PBE+D4 gives a (100) film of InGaAs2 (about 12 Å thick ({11-20} on the underlying hexagonal axes), with N for the outermost As) an electron affinity of 4.27 eV.

DFT-r2SCAN predicts that a slab cut parallel to the (110) plane of MgO (about 8 Å thick, with cadmium in place of the outermost magnesium) has an electron affinity of 4.06 eV.

DFT-PBEsol gives the (100) surface of θ-Al2O3 (space group C2/m) (17.4 Å film) an electron affinity of 2.77 eV. In the lab, Al2O3 (phase not stated) shows an electron affinity of 1.92 eV.

DFT-PBEsol predicts that the (010) surface of TlSbSn2O6 (space group Amm2) (5.8 Å film) has an electron affinity of 3.00 eV.

PW91 predicts that a nanosheet of Cd1 Cl4 Mg1 has an electron affinity of 3.63 eV.

PBE+D3(BJ) predicts that a sheet of Hf3ZrSe8 (space group P-3m1) (1 layer) has an electron affinity of 5.03 eV.

DFT-PBE predicts that the (11-20) surface of trigonal GaIn<sub>2</sub>AsSb<sub>2</sub> (space group P3m1, No. 156) (film thickness 4.5 Å) has an electron affinity of 3.77 eV.

DFT-PBEsol predicts that the (100) surface of Sr2HfTiO6 (space group I4/m) (5.6 Å film) has an electron affinity of 1.78 eV.

DFT-PBEsol predicts that the (010) surface of Al6As2PSb3 (space group Cm) (18.7 Å film) has an electron affinity of 4.43 eV.

DFT (LDA) predicts that TiBi<sub>2</sub>AlO<sub>6</sub>(11-20) surface (space group R-3) (thickness t = 11.1 Å) has an electron affinity of 4.05 eV.

DFT-r2SCAN predicts that a slab cut parallel to the (001) plane of FeS<sub>2</sub> (≈8-Å-thick layer) has an electron affinity of 4.24 eV.

HSE06@PBE gives a 2D sheet of orthorhombic Ge<sub>2</sub>SeTe (space group Pmc2<sub>1</sub>, No. 26) (layer count 1) an electron affinity of 3.22 eV.

HSE06@PBE predicts that a sheet of B4N3P (space group R-3m) (3 layers) (remark: doubtful) has an electron affinity of 2.66 eV.

DFT-PBE gives the (11-20) surface of SnGe2Se3 (space group P3m1) (6.0 Å film) an electron affinity of 4.10 eV.

DFT (LDA) gives the (110) surface of InP (film thickness 8.4 Å) an electron affinity of 4.33 eV. In experiments on the (110) surface of InP (F-43m), the electron affinity is 4.4 eV ((110) face, derived from the photoelectric threshold).

DFT-PBEsol gives the (001) surface of tetragonal GeSiO<sub>4</sub> (space group P-42<sub>1</sub>m, No. 113) (film thickness 16.7 Å) an electron affinity of 5.44 eV.

DFT-PBE predicts that the (11-20) surface of trigonal Al<sub>3</sub>SbAs<sub>2</sub> (space group P3m1, No. 156) (film thickness 4.2 Å) has an electron affinity of 3.68 eV.

DFT (LDA) predicts that the (11-20) surface of In2PSb (space group R3m) (4.4 Å film) has an electron affinity of 3.64 eV.

DFT (LDA) gives the (100) surface of orthorhombic AlGaN<sub>2</sub> (space group Pmn2<sub>1</sub>, No. 31) (film thickness 4.8 Å) an electron affinity of 4.24 eV.

RPBE predicts that the (110) surface of monoclinic Al<sub>2</sub>CaC<sub>2</sub> (space group P2/m, No. 10) (film thickness 5.0 Å) has an electron affinity of 2.67 eV.

DFT-PBE predicts that the (11-20) surface of rhombohedral NaNCO (space group R3m, No. 160) (film thickness 6.9 Å) has an electron affinity of 1.56 eV.

optB86b-vdW predicts that the (11-20) surface of trigonal AlGa<sub>2</sub>N<sub>3</sub> (space group P3m1, No. 156) (film thickness 9.5 Å) has an electron affinity of 4.04 eV.

HSE06@PBE gives the (100) surface of monoclinic B<sub>3</sub>Al<sub>2</sub>As<sub>5</sub> (space group C2, No. 5) (film thickness 4.1 Å) an electron affinity of 4.03 eV.

DFT-r2SCAN predicts that the (0001) surface of LuOF (space group R-3m) (6.2 Å film) has an electron affinity of 1.74 eV.

WC predicts that the (010) surface of diaspore (HAlO<sub>2</sub>) (space group Pnma, No. 62) (film thickness 4.3 Å) has an electron affinity of 4.57 eV.

DFT-PBE gives the (001) surface of β-TaNO (film thickness 7.7 Å) an electron affinity of 4.95 eV.

DFT-HSE06 gives the (100) surface of Bi2Se3 (space group Pnma) (5.8 Å film) an electron affinity of 4.23 eV.

HSE06@PBE gives the (110) surface of B2 KCl (space group Pm-3m, No. 221) (film thickness 16.3 Å) an electron affinity of 1.08 eV. In the lab, KCl (Fm-3m) shows an electron affinity of 0.4 eV.

PBE0@PBE gives the (010) surface of demicheleite-(I) (BiSI) (space group Pnma, No. 62) (film thickness 6.3 Å) an electron affinity of 3.49 eV. In the lab, BiSI (Pnma) shows an electron affinity of 4.3 eV (film, nanostructure, UPS ionisation energy minus optical gap).

rev-vdW-DF2 gives the (001) surface of rock-salt BaO (space group Fm-3m) (11.2 Å film) an electron affinity of 1.49 eV. In the lab, BaO (Fm-3m) shows an electron affinity of 1.3 eV.

DFT-PBE gives the (11-20) surface of rhombohedral Al<sub>4</sub>InP<sub>3</sub>As<sub>2</sub> (space group R3m, No. 160) (film thickness 4.0 Å) an electron affinity of 3.69 eV.

HSE06@PBE gives the (11-20) surface of rhombohedral CdLi<sub>4</sub>P<sub>2</sub> (space group R-3m, No. 166) (film thickness 4.4 Å) an electron affinity of 2.29 eV.